Simulation summary

DFT-r2SCAN predicts that ZrS2 (zirconium disulfide) (Fd-3m, No. 227) has a density of 3.602 g/cm³, a mean distance to the nearest neighbour of 2.572 Å, a lattice constant a of 10.46 Å and a mean distance from Zr to its 6 nearest neighbours of 2.572 Å. When ZrS2 (hexagonal, P-3m1) is measured, the density is 3.82 g/cm³ (298 K).

DFT-r2SCAN predicts that AlGaSe5 (I-4, No. 82) has a density of 4.612 g/cm³, a mean distance to the nearest neighbour of 2.458 Å, a lattice constant a of 7.423 Å, a lattice constant c of 6.425 Å, a mean distance from Ga to its 4 nearest neighbours of 2.430 Å and a mean distance from Al to its 4 nearest neighbours of 2.420 Å.

DFT-r2SCAN predicts that V3Cu5 (Amm2, No. 38) (remark: doubtful) has a density of 7.793 g/cm³, a mean distance to the nearest neighbour of 2.533 Å, a lattice constant a of 4.261 Å, a lattice constant b of 5.075 Å, a lattice constant c of 9.274 Å and a mean distance from the Cu site to its 12 nearest neighbours of 2.606 Å.

DFT-r2SCAN predicts that IrSn (Cmcm) has a density of 13.30 g/cm³, a mean distance to the nearest neighbour of 2.700 Å, a lattice constant a of 4.003 Å, a lattice constant b of 6.889 Å, a lattice constant c of 5.632 Å and a mean distance from the Sn site to its 6 nearest neighbours of 2.700 Å.

DFT-r2SCAN predicts that BeAg2TiSe4 (I-4, No. 82) has a density of 5.239 g/cm³, a mean distance to the nearest neighbour of 2.363 Å, a lattice constant a of 5.857 Å, a lattice constant c of 10.87 Å and a mean distance from the Ti site to its 4 nearest neighbours of 2.405 Å.

DFT-r2SCAN gives Cs2NaRhF6 (Fm-3m) a density of 5.054 g/cm³, a mean distance to the nearest neighbour of 2.256 Å, a lattice constant a of 8.727 Å and a mean distance from the Na site to its 6 nearest neighbours of 2.362 Å.

DFT-r2SCAN gives Ge4S6SeTe (R3m, No. 160) a density of 4.484 g/cm³, a mean distance to the nearest neighbour of 2.458 Å, a lattice constant a of 7.237 Å, a lattice constant c of 16.89 Å and a mean distance from the Ge site to its 6 nearest neighbours of 2.490 Å.

DFT-r2SCAN predicts that ordered Ir2Ge0.5Si0.5 (P4mm, No. 99) has a density of 16.35 g/cm³, a mean distance to the nearest neighbour of 2.350 Å, a lattice constant a of 3.830 Å, a lattice constant c of 6.021 Å and a mean distance from the Ir site to its first shell of neighbours of 2.687 Å.

DFT-r2SCAN gives K2ScSbTe2S2 (P2/m, No. 10) a density of 3.914 g/cm³, a mean distance to the nearest neighbour of 2.910 Å, a lattice constant a of 7.260 Å, a lattice constant b of 4.201 Å, a lattice constant c of 8.250 Å and a β of the conventional cell of 107.9 °.

DFT-r2SCAN gives CuAu3Sn4Sb4 (P-43m, No. 215) a density of 8.813 g/cm³, a mean distance to the nearest neighbour of 2.871 Å, a lattice constant a of 6.728 Å, a mean distance from Au to its 8 nearest neighbours of 2.934 Å and a mean distance from Cu to its 8 nearest neighbours of 2.853 Å.

DFT-r2SCAN predicts that BaLaIn2 (P4/mmm, No. 123) has a density of 6.046 g/cm³, a mean distance to the nearest neighbour of 3.488 Å, a lattice constant a of 4.138 Å, a lattice constant c of 8.116 Å and a mean distance from the La site to its 8 nearest neighbours of 3.407 Å.

DFT-r2SCAN predicts that GaAl2P2Sb (Imm2) has a density of 3.687 g/cm³, a mean distance to the nearest neighbour of 2.434 Å, a lattice constant a of 4.031 Å, a lattice constant b of 4.031 Å, a lattice constant c of 17.04 Å and a mean distance from the Sb site to its 4 nearest neighbours of 2.597 Å.

DFT-r2SCAN gives Sr4SnSi2GeO12 (P1, No. 1) a density of 4.362 g/cm³, a mean distance to the nearest neighbour of 1.863 Å, a lattice constant a of 4.276 Å, a lattice constant b of 5.571 Å, a lattice constant c of 12.62 Å and a mean distance from Ge to its 4 nearest neighbours of 1.763 Å.

DFT-PBEsol gives HgBr3 (C2, No. 5) a density of 5.089 g/cm³, a mean distance to the nearest neighbour of 2.593 Å, a lattice constant a of 12.13 Å and a mean distance from the Hg site to its 4 nearest neighbours of 2.635 Å.

DFT-r2SCAN predicts that NaIn3Sb2Te2 (P-4m2, No. 115) has a density of 4.865 g/cm³, a mean distance to the nearest neighbour of 2.860 Å, a lattice constant a of 4.609 Å, a lattice constant c of 13.92 Å and a mean distance from the Na site to its 4 nearest neighbours of 3.067 Å.

DFT-r2SCAN predicts that SrZn2Cl6 (C2/m) has a density of 2.798 g/cm³, a mean distance to the nearest neighbour of 2.326 Å, a lattice constant a of 13.47 Å, a lattice constant b of 5.290 Å, a lattice constant c of 9.403 Å and a β of the conventional cell of 130.2 °.

DFT-PBEsol predicts that TiMoCo6 (P4/mmm, No. 123) has a density of 9.361 g/cm³, a mean distance to the nearest neighbour of 2.488 Å, a lattice constant a of 3.534 Å, a lattice constant c of 7.064 Å and a mean distance from the Co site to its 12 nearest neighbours of 2.499 Å.

DFT-r2SCAN predicts that MgNi (P4/mmm) has a density of 5.042 g/cm³, a mean distance to the nearest neighbour of 2.612 Å, a lattice constant a of 2.941 Å, a lattice constant c of 3.161 Å and a mean distance from the Mg site to its 12 nearest neighbours of 2.722 Å. In the lab, it shows a = 2.997, c = 3.166 Å.

DFT-r2SCAN predicts that Hf6CuAg5 (Cmm2, No. 35) has a density of 12.25 g/cm³, a mean distance to the nearest neighbour of 2.825 Å, a lattice constant a of 4.809 Å, a lattice constant b of 14.42 Å, a lattice constant c of 6.545 Å and a mean distance from Cu to its 9 nearest neighbours of 2.849 Å.

DFT-r2SCAN gives RbNaGa2Si2 (P4mm) a density of 3.341 g/cm³, a mean distance to the nearest neighbour of 2.801 Å, a lattice constant a of 4.185 Å, a lattice constant c of 8.630 Å and a mean distance from the Ga site to its 4 nearest neighbours of 2.586 Å.

DFT-r2SCAN predicts that NaPbCl3 (Pm) has a density of 3.285 g/cm³, a mean distance to the nearest neighbour of 2.753 Å, a lattice constant a of 5.621 Å, a lattice constant b of 4.370 Å, a lattice constant c of 7.352 Å and a β of the conventional cell of 109.6 °.

DFT-r2SCAN gives ordered LuTe0.5S0.5 (R3m, No. 160) a density of 9.198 g/cm³, a mean distance to the nearest neighbour of 2.755 Å, a lattice constant a of 3.913 Å, a lattice constant c of 20.81 Å and a mean distance from the Lu site to its 3 nearest neighbours of 2.676 Å.

DFT-PBEsol predicts that VCu2 (Immm, No. 71) has a density of 8.342 g/cm³, a mean distance to the nearest neighbour of 2.444 Å, a lattice constant a of 2.444 Å, a lattice constant b of 3.852 Å, a lattice constant c of 7.529 Å and a mean distance from the Cu site to its 12 nearest neighbours of 2.560 Å.

DFT-r2SCAN predicts that Mg6TeS5 (P31m) has a density of 2.488 g/cm³, a mean distance to the nearest neighbour of 2.472 Å, a lattice constant a of 7.121 Å, a lattice constant c of 6.591 Å, a mean distance from Te to its 4 nearest neighbours of 2.761 Å and a mean distance from S to its 4 nearest neighbours of 2.459 Å.

DFT-PBEsol predicts that Au2InCuSb2 (R3m, No. 160) has a density of 10.06 g/cm³, a mean distance to the nearest neighbour of 2.708 Å, a lattice constant a of 4.523 Å, a lattice constant c of 22.80 Å and a mean distance from the Cu site to its 4 nearest neighbours of 2.759 Å.

DFT-PBEsol gives WHfZrO6 (P312, No. 149) a density of 8.695 g/cm³, a lattice constant a of 5.298 Å, a lattice constant c of 4.318 Å and a mean distance from the Zr site to its 6 nearest neighbours of 2.118 Å.

DFT-r2SCAN predicts that RuNiCu2Al4 (Pmmm) has a density of 6.454 g/cm³, a mean distance to the nearest neighbour of 2.528 Å, a lattice constant a of 3.018 Å, a lattice constant b of 5.788 Å, a lattice constant c of 5.814 Å and a mean distance from the Ru site to its 14 nearest neighbours of 2.712 Å.

DFT-PBEsol predicts that AlNbO4 (aluminum niobate) (C2/c, No. 15) has a density of 5.321 g/cm³, a mean distance to the nearest neighbour of 1.822 Å, a lattice constant a of 6.721 Å, a lattice constant b of 10.14 Å, a lattice constant c of 4.757 Å and a β of the conventional cell of 134.9 °.

DFT-r2SCAN gives Mo3Ge (P4/mmm) a density of 9.834 g/cm³, a mean distance to the nearest neighbour of 2.708 Å, a lattice constant a of 4.297 Å, a lattice constant c of 3.297 Å and a mean distance from the Mo site to its 12 nearest neighbours of 2.818 Å. In the lab, Mo3Ge (cubic, Pm-3n) shows a density of 9.7 g/cm³.

DFT-r2SCAN predicts that PtTe2 (platinum ditelluride) (Pnnm, No. 58) has a density of 9.576 g/cm³, a mean distance to the nearest neighbour of 2.723 Å, a lattice constant a of 5.579 Å, a lattice constant b of 6.724 Å, a lattice constant c of 4.163 Å and a mean distance from the Pt site to its 6 nearest neighbours of 2.734 Å. Measurements on PtTe2 (moncheite, P-3m1) find a density of 10.16 g/cm³.

DFT-r2SCAN gives Y6AlCr2N3 (C2/m, No. 12) (remark: not the ground state) a density of 4.852 g/cm³, a mean distance to the nearest neighbour of 2.611 Å, a lattice constant a of 6.007 Å, a lattice constant b of 10.39 Å, a lattice constant c of 7.999 Å and a β of the conventional cell of 104.4 °.

DFT-r2SCAN predicts that Sr4AgAu3P2Sb2 (Imm2, No. 44) has a density of 7.239 g/cm³, a mean distance to the nearest neighbour of 2.859 Å, a lattice constant a of 4.567 Å, a lattice constant b of 17.22 Å, a lattice constant c of 7.903 Å and a mean distance from Ag to its 3 nearest neighbours of 2.630 Å.